formula, symmetry, case, method, remark, result, experimental value
GaAgSc₂, Fm-3m, -, r²SCAN, -, volume 19.4 Å³ per atom, -
Cs3RbAu2P2, Pm, -, r²SCAN+SOC, -, mean electron mass 0.43 electron masses, -
TaTi₅, P-62m, -, PBEsol, without LO-TO splitting, top optical phonon 274 cm⁻¹, -
AgPtCa₆, Amm2, -, PET-OMAD-S (machine-learned potential), -, bulk modulus 26 GPa, -
VFe, Pm-3m, -, LDA, -, volume 11.1 Å³ per atom, volume = 12.32 Å³/atom (diffraction)
D022 Pd₃Nb, I4/mmm, "(110) biaxial strain, ε = -1.5%", PET-OMat-S (machine-learned potential), without LO-TO splitting, top optical phonon 215 cm⁻¹, -
ordered In₀.₈Ga₀.₂P₀.₈Sb₀.₂, R3m, -, SevenNet-l3i5 (machine-learned potential), -, elastic constant C44 23.61 GPa; Poisson's ratio (Hill average) 0.284; Vickers hardness (empirical estimate) 4.199 GPa; longitudinal speed of sound in a polycrystal 4.413 km/s; transverse speed of sound in a polycrystal 2.422 km/s; elastic Debye temperature 267.5 K, -
Be₃CdS₃Se, Pmm2, uniaxial [100] strain of -1.5%, HSE06, -, volume 17.2 Å³ per atom, -